Simulation summary

## Pt2Ga3 (P-3m1)
DFT-r2SCAN results
volume per atom: 16.4 Å³ per atom
lab value: volume = 15.95 Å³/atom (diffraction)

## NaHg2 (Fd-3m)
PET-OMAD-S (machine-learned potential) results
volume per atom: 25.1 Å³ per atom
lab value: NaHg2 (P6/mmm): volume = 23.58 Å³/atom (diffraction)

## hexagonal rhenium diboride (P63/mmc)
DFT-PBE results
volume per atom: 9.2 Å³ per atom
lab value: volume = 9.08 Å³/atom (diffraction)

## cadmium(II) telluride (Cmc21)
DFT-PBEsol results
volume per atom: 34.2 Å³ per atom
lab value: CdTe (F-43m): volume = 34.01 Å³/atom (diffraction)

## B2 RuHf (Pm-3m)
SCAN results
volume per atom: 16.4 Å³ per atom
lab value: volume = 16.77 Å³/atom (diffraction)

## inverse perovskite barium lithium fluoride, external pressure of 8 GPa
rev-vdW-DF2 results
volume per atom: 11.7 Å³ per atom

## LiNiH2 (P4/mmm)
DFT-PBE results
volume per atom: 6.4 Å³ per atom

## AgCuIn2 (P3m1)
DFT-PBEsol results
volume per atom: 19.2 Å³ per atom

## tetragonal lanthanum carbide (I4/mmm)
DFT-PBEsol results
volume per atom: 16.5 Å³ per atom
lab value: volume = 16.95 Å³/atom (diffraction)

## 2H-carborundum
EDIP (force field) results
volume per atom: 10.4 Å³ per atom
lab value: volume = 10.34 Å³/atom (diffraction)

## AuCu I, under biaxial strain of +0.5% in the (001) plane
PBEsol+D3(BJ) results
volume per atom: 13.7 Å³ per atom
lab value: unstrained AuCu (P4/mmm): volume = 14.39 Å³/atom (diffraction)

## pyrite-type magnesium ditelluride (Pa-3)
DFT-PBEsol results
volume per atom: 28.6 Å³ per atom
lab value: volume = 28.89 Å³/atom (diffraction)